Simulation summary

GeSiP2 in Cm by MACE-MPA-0+D3(BJ) (machine-learned potential) (remark: without LO-TO splitting) -> highest Γ-point phonon frequency 438 cm-1
β-SrSi2, La-for-Sr substitution, 1 out of 10 by GGA-PBEsol -> energy of substitution -0.97 eV
hcp Co in P63/mmc, (0001) surface, 18.1 Å film by GGA-PBE -> work function Φ 4.93 eV [experiment: work function 5.2 eV (single crystal, (0001) face, angle-resolved photoemission)]
Na2HgO2, (110) film, about 7 Å thick, with Ca for the outermost Hg by GGA-PBE -> conduction band minimum below the vacuum level 1.79 eV
beta-MoGe2 in I4/mmm, Ti substituting for Mo, 1 in 9 by PET-OMat-S (machine-learned potential) -> energy of substitution -0.68 eV
molybdenum oxide MoO2, thin (100)-oriented layer, thickness ≈ 9 Å, S substituted for the outermost O by GGA-PBEsol -> work function Φ 5.35 eV
Fe, thin (110)-oriented layer, thickness ≈ 8 Å, Ru substituted for the outermost Fe by GGA-PBE -> density of electronic states g(E) within roughly 0.2 eV on either side of the Fermi level 1.296 states/eV per atom, degree of spin polarisation around EF 1.72 %, maximum local spin moment 2.513 μ_B
zirconium titanium oxide ZrTiO4 in Pmn2_1, No. 31, (100)-oriented surface, 5.8 Å thick film by GGA-PBEsol -> conduction band minimum below the vacuum level 3.42 eV
LiBC in P63/mmc, (11-20) surface, 4.1 Å film by GGA-PBEsol (remark: doubtful: it includes the strain energy of another functional's geometry) -> surface energy σ 3.42 J/m^2
trirutile Ta2CoO6, (001)-oriented surface, 18.0 Å thick film by HSE -> maximum local spin moment 2.725 μ_B
CoNiAl2 intermetallic in Pmma, No. 51, (100)-oriented surface, 8.1 Å thick film by MEAM (force field) -> surface energy σ 1.58 J/m^2
ZrHfS3Se, 2D sheet by r²SCAN -> conduction band minimum below the vacuum level 5.13 eV
ruthenium palladium nickel germanide RuPd2NiGe2 in P-4m2, No. 115, (001)-oriented surface, 19.5 Å thick film by r²SCAN -> density of electronic states g(E) within roughly 0.2 eV on either side of the Fermi level 0.838 states/eV per atom
MgTa2O6 in Amm2 by r²SCAN -> cell volume per atom 17.0 Å³/atom [experiment: MgTa2O6 (P42/mnm): volume 11.38 Å³/atom (diffraction)]
Janus SnSSe, 2D sheet, 4L by r2SCAN+D3(BJ) (remark: doubtful) -> ionisation energy 5.82 eV
Co3Al8 intermetallic in C2/m, No. 12 by LDA -> cell volume per atom 12.8 Å³/atom